Q: What does GW (G₀W₀@PBEsol) give for CaTiO$_2$S (P4/mmm, No. 123)?
A: The calculated band gap E$_g$ is 1.98 eV.

Q: What does PET-OMat-S (machine-learned potential) give for AuIn2 (Fm-3m)?
A: The average volume per atom is 24.5 Å³ per atom.
When AuIn2 (Fm-3m) is measured, the volume is 22.91 Å³/atom (diffraction).

Task: estimate the LDA result for a sheet of TlGeTe.
Answer: E$_{vac}$ − E$_F$ 5.35 eV

Task: estimate the revPBE result for WRuIrCo (Pmmm) (+0.75% uniaxial strain along [100]).
Answer: electronic density of states near the Fermi level (within about 0.2 eV) 0.518 states/eV per atom and Fermi velocity averaged over the Fermi surface 4.738 10⁵ m/s

Task: estimate the RPBE result for WC-type niobium nitride.
Answer: electronic density of states near the Fermi level (within about 0.2 eV) 0.108 states/eV per atom

Task: estimate the LDA result for a sheet of ZrAsBr (+2.4% uniaxial strain in its plane, at right angles to a shortest lattice vector, other dimensions held) (remark: doubtful).
Answer: VBM depth below vacuum 5.36 eV

Q: What does HSE06@PBE give for ordered W$_{0.5}$Mo$_{0.5}$S$_2$ (Pm, No. 6) (+0.75% biaxial strain in the (001) plane)?
A: The calculated band gap E$_g$ is 1.29 eV.
In experiments on unstrained W0.5Mo0.5S2 (alloy, P63/mmc), the band gap is 1.4 eV (photoluminescence at ambient conditions).

Q: What does PBE+D3(BJ) give for 1T-HfS2 (P-3m1)?
A: The density is 6.243 g/cm3, the nearest-neighbor distance averaged over all atoms is 2.536 Å, the unit cell dimension a is 3.598 Å, the unit-cell edge length c is 5.756 Å and the mean distance d$_{avg}$ of the 6 nearest atoms from the Hf site is 2.536 Å.
When HfS2 (P-3m1) is measured, the density is 6.03 g/cm³ (hexagonal, theoretical density) and a = 3.625, c = 5.846 Å (CdI2 type).

Task: estimate the SevenNet-l3i5 (machine-learned potential) result for Mg$_4$PdZn (C2/m, No. 12) (+1% uniaxial strain along [010]) (remark: doubtful: it relaxed to a cell whose proportions differ from the given one's by over 8%).
Answer: strain energy per atom 0.123 meV/atom and uniaxial stress (+ tensile, − compressive) 0.208 GPa

Q: What does PBE+D3(BJ) give for SnPtTe$_4$ (P2/m, No. 10) (-1% uniaxial strain along [010])?
A: The maximum first-shell bond length around tin is 2.985 Å and the average Poisson strain is 0.351 %.

Task: estimate the PBE+D3(BJ) result for cinnabar (mercury sulfide) (P3$_2$21, No. 154) (-1.5% biaxial strain in the (10-10) plane).
Answer: hole eff. mass (directional harmonic avg.) 0.875 m₀, strain energy per atom 1.736 meV/atom and mean in-plane normal stress in the tension-positive convention -0.772 GPa

Q: What does PBEsol give for a sheet of RbF (rubidium fluoride) (on the lattice of CsF)?
A: The CBM depth below vacuum is 0.87 eV.

Task: estimate the PBEsol result for YScGaN$_3$ (I4mm, No. 107) (remark: doubtful).
Answer: average high-frequency dielectric constant 12.35 and n$_∞$ (orientational average) 3.514

Task: estimate the PBE+D3(BJ) result for beta-gallium selenide (-2.25% biaxial strain in the (0001) plane) (remark: without LO-TO splitting).
Answer: highest Γ-point phonon frequency 319 1/cm
In the lab, unstrained GaSe (hexagonal layered (beta), P63/mmc) shows a highest zone-centre phonon of 306.4 cm⁻¹ (single crystal, Raman scattering).

Task: estimate the WC result for YTaO$_4$ (yttrium tantalate) (P-4m2, No. 115).
Answer: calculated minimum direct band gap 2.792 eV
Experiment gives YTaO4 (C2/c) a band gap of 5.0 eV (transmittance).

Q: What does PBE give for CaYAlO$_4$ (CALYO) (I4mm, No. 107)?
A: The average volume per atom is 11.5 Å³ per atom.